Computed values

DFT-PBEsol predicts that rock-salt titanium(IV) carbide has a ν (Hill average) of 0.216, an aggregate compressional wave velocity VP of 10.13 km/s, an aggregate shear-wave velocity VS of 6.094 km/s and a Debye temperature from elastic wave velocities of 934.4 K. When it is measured, the Poisson's ratio is 0.19 (ceramic, 298 K, hot-pressed, pulse echo overlap), the longitudinal speed of sound is 10.12 km/s (ceramic, ultrasonic pulse-echo), the transverse speed of sound is 6.1 km/s (ceramic, 96% dense, pulse-echo ultrasonic) and the Debye temperature is 929 K (300 K).
PBE0 gives NaNCO in No. 160 a calculated lowest direct bandgap of 6.833 eV.
DFT-PBEsol gives vacancy-ordered double perovskite rubidium hexabromopalladate(IV) a cell volume per atom of 31 Å3/atom. Measurements on Rb2PdBr6 (Fm-3m) find a volume of 27.94 Å³/atom (diffraction).
revTPSS predicts that titanium(IV) selenide in No. 141 has a cell volume per atom of 22 Å3/atom. Experimentally, TiSe2 (P-3m1) has a volume of 21.80 Å³/atom (diffraction).
DFT-PBEsol predicts that CaAl2Si2-type BaMg₂As₂ has a cell volume per atom of 26 Å3/atom.
PET-OMAD-S (machine-learned potential) gives InAl2PAs2 in I-4m2 a bulk modulus B of 67 GPa.
DFT-PBE predicts that YLi₂B₂C in No. 139 (remark: doubtful: it includes the strain energy of another functional's geometry) has a ΔEf of -0.2 eV per atom.
PBE+D3 predicts that magnesium monoxide (-1.6% [001] uniaxial strain) has an electron effective mass of 0.36 mₑ.
PET-OMAD-S (machine-learned potential) gives VZn₃ in No. 221 (external pressure of 8 GPa) a cell volume per atom of 13 Å3/atom. In the lab, VZn3 (Pm-3m) at ambient pressure shows a volume of 14.24 Å³/atom (diffraction).
DFT-PBEsol gives β-HGaO₂ a Debye temperature from elastic wave velocities of 724.8 K.
HSE06@PBE gives InBPSb in R3m a calculated energy band gap of 1.0 eV.
r²SCAN+D4 predicts that ordered In₀.₅Al₀.₅N in No. 160 has a hole effective mass (harmonic mean over directions) of 0.425 mₑ.
WC predicts that AgCl in P63mc (remark: doubtful: it includes the strain energy of another functional's geometry) has a ΔE relative to the B1 phase of 23.80 meV/atom.
DFT-PBEsol predicts that ordered Si₀.₅Ge₀.₅ in No. 164 (+1.2% [0001] uniaxial strain) has a cell volume per atom of 21 Å3/atom.
PET-OMAD-S (machine-learned potential) gives calcium difluoride in No. 225 (external pressure of 4 GPa) a bulk modulus B of 108 GPa. In experiments on CaF2 (fluorite, Fm-3m) at ambient pressure, the bulk modulus is 86.3 GPa (298 K, adiabatic).
DFT-r2SCAN gives elemental rhodium a density of electronic states g(E) within roughly 0.4 eV on either side of the Fermi level of 1.336 states/eV per atom.